δ-GaSe, freestanding sheet, 4 ML by DFT (LDA) (remark: doubtful) → EA 4.53 eV; vs expt.: GaSe (phase not stated): electron affinity 3.35 eV
CdMnTe2 (P3m1) by MACE-MPA-0 (machine-learned potential) (remark: not the ground state; without LO-TO splitting) → maximum zone-center phonon frequency (no LO-TO splitting) 164 cm-1
rock-salt NbC (Fm-3m) by DFT (PBEsol) (remark: doubtful: it includes the strain energy of another functional's geometry) → E_form -0.63 eV per atom; vs expt.: formation enthalpy -141 kJ/mol
In2GeSiO7 (Cm), neutral interstitial H, calculated in a cell of 33 atoms by DFT (PBE) → largest atomic shift in the host crystal 0.907 Å